DFT results

| formula | space group | system | method | remark | calculated E<sub>gap</sub> [eV] | expt. |
|---|---|---|---|---|---|---|
| epsilon-FeSi | - | uniaxial strain ε = -3% along [111] | PBEsol | doubtful: the gap is so narrow that the bands may be crossed or inverted | 0.1 | unstrained FeSi (B20 cubic chiral, P213): band gap = 0.06 eV (single crystal, electrical resistivity) |
| MoSb | Pm-3m | - | revPBE | - | 0.0 | - |
| TaW<sub>3</sub>Mo<sub>2</sub> | Cm | - | WC | - | 0.0 | - |
| Hg<sub>8</sub>SSe<sub>4</sub>Te<sub>3</sub> | P3m1 | - | PBE | - | 0.0 | - |
| HfAl | P-6m2 | - | LDA | - | 0.0 | - |
| NaFeO<sub>2</sub> | R-3m | in the ferromagnetic phase | rSCAN | - | 0.1 | - |
| SnGeSi4O12 | C2 | -1.6% biaxial strain in the (001) plane | HSE06@PBE | - | 5.6 | - |
| Mg<sub>4</sub>VN<sub>4</sub> | P-43m | under biaxial strain of -2.4% in the (001) plane | PBE | - | 0.0 | - |
| YSc<sub>2</sub>N<sub>3</sub> | P-3m1 | - | HSE06 | doubtful: the step to a band edge, which was taken from another method's bands, may not hold here | 0.9 | - |
| Al<sub>2</sub>GaP<sub>3</sub> | Cm | - | revPBE | - | 1.7 | - |
| Ca<sub>2</sub>RuH<sub>6</sub> | Fm-3m | - | PBE | - | 2.4 | - |
| NaCl-type AgI | - | - | PBE+D3 | - | 0.6 | AgI (cubic): band gap = 2.8 eV |